Simulation summary

At the DFT (PBE) level, tetragonal Ga3AsSb2 (#119) shows a lowest zone-centre optic mode frequency (negative when imaginary) of 55.07 1/cm.

At the PET-OMAD-S (machine-learned potential) level, orthorhombic Ge5Si (#44) (+1.5% biaxial strain in the (001) plane) shows a lowest zone-centre optic mode frequency (negative when imaginary) of 78.52 1/cm.

At the DFT (PBEsol) level, cubic cesium hexabromoselenate (#225) (+0.5% biaxial strain in the (001) plane) shows a lowest zone-centre optic mode frequency (negative when imaginary) of 36.54 1/cm, a mean clamped-ion dielectric constant of 4.462, a n_avg (long-wavelength limit, mean over directions) of 2.112 and an optical anisotropy Δn (n_e − n_o) of 0.003.

At the DFT (PBEsol) level, trigonal MgCd2ZnO4 (#156) shows a lowest zone-centre optic mode frequency (negative when imaginary) of 35.51 1/cm.

According to PBE+D4+U, cubic zinc oxide (#216) (+5.4% shear strain between [001] and [110]) has a lowest zone-centre optic mode frequency (negative when imaginary) of 392.2 1/cm.

At the GFN1-xTB (tight binding) level, SnSi4C5 (I-4) shows a lowest zone-centre optic mode frequency (negative when imaginary) of 185.4 1/cm.

At the SevenNet-0 (machine-learned potential) level, rhombohedral Sr2Au3Sb3O8 (#155) shows a lowest zone-centre optic mode frequency (negative when imaginary) of -206.0 1/cm.

According to PET-OMAD-S (machine-learned potential), MgGeN2 (R3m) has a lowest zone-centre optic mode frequency (negative when imaginary) of 124.5 1/cm.

At the DFT (r2SCAN) level, hexagonal hafnium nitride (#194) (+1.6% uniaxial strain along [0001]) shows a lowest zone-centre optic mode frequency (negative when imaginary) of 136.1 1/cm.

According to DFT (PBE), Zn3SSe2 (Imm2) has a lowest zone-centre optic mode frequency (negative when imaginary) of 67.46 1/cm, a mean clamped-ion dielectric constant of 6.863 and a n_avg (long-wavelength limit, mean over directions) of 2.620.

At the DFT (PBEsol) level, tetragonal BiScAl2O6 (#121) shows a lowest zone-centre optic mode frequency (negative when imaginary) of -222.8 1/cm.

At the DFT (PBEsol) level, rhombohedral Na4PtPd (#166) shows a lowest zone-centre optic mode frequency (negative when imaginary) of 38.58 1/cm.

According to PET-MAD-S 1.6 (machine-learned potential), hexagonal ordered MgBr1.5I0.5 (#187) has a lowest zone-centre optic mode frequency (negative when imaginary) of 29.06 1/cm.

At the DFT (PBE) level, SiSn (P63mc) (+1% biaxial strain in the (0001) plane) shows a lowest zone-centre optic mode frequency (negative when imaginary) of 46.68 1/cm.

According to DFT (PBE), orthorhombic Au2PdIn (#47) has a lowest zone-centre optic mode frequency (negative when imaginary) of 77.91 1/cm.

At the DFT (LDA) level, CuAu-ordered Ga0.5Al0.5N shows a lowest zone-centre optic mode frequency (negative when imaginary) of 257.5 1/cm and a mean clamped-ion dielectric constant of 5.055. In experiments on Ga0.5Al0.5N (alloy, P63mc), the electronic permittivity is 4.4 (film, in the basal plane, infrared ellipsometry).

According to revPBE, a freestanding sheet of vanadium disulfide (+1.5% uniaxial strain in its plane, at right angles to a shortest lattice vector) has a lowest zone-centre optic mode frequency (negative when imaginary) of 183.3 1/cm.

According to PBE+D3(BJ), monoclinic ordered MoSe1.25Te0.75 (#6) (-1.5% biaxial strain in the (001) plane, other dimensions held) has a lowest zone-centre optic mode frequency (negative when imaginary) of 31.42 1/cm.

At the PET-OMAD-S (machine-learned potential) level, HfZrO4 (Pc) (-2.4% biaxial strain in the (001) plane, other dimensions held) shows a lowest zone-centre optic mode frequency (negative when imaginary) of 136.2 1/cm.

According to DFT (PBEsol), orthorhombic ordered Sn0.5Ge0.5O2 (#65) (+1% biaxial strain in the (001) plane, other dimensions held) has a lowest zone-centre optic mode frequency (negative when imaginary) of 127.0 1/cm.

At the DFT (PBE) level, tetragonal stannous fluoride (#92) shows a lowest zone-centre optic mode frequency (negative when imaginary) of 31.30 1/cm.

At the PET-MAD-S 1.6+D3(BJ) (machine-learned potential) level, monoclinic BeHg3Zn2Se6 (#8) shows a lowest zone-centre optic mode frequency (negative when imaginary) of 10.90 1/cm.

According to MACE-MPA-0 (machine-learned potential), Tl2La2Sb2O (Imm2) has a lowest zone-centre optic mode frequency (negative when imaginary) of 19.30 1/cm.

According to MEAM (force field), hcp nickel (#194) (-0.8% uniaxial strain along [1-100]) has a lowest zone-centre optic mode frequency (negative when imaginary) of 155.8 1/cm.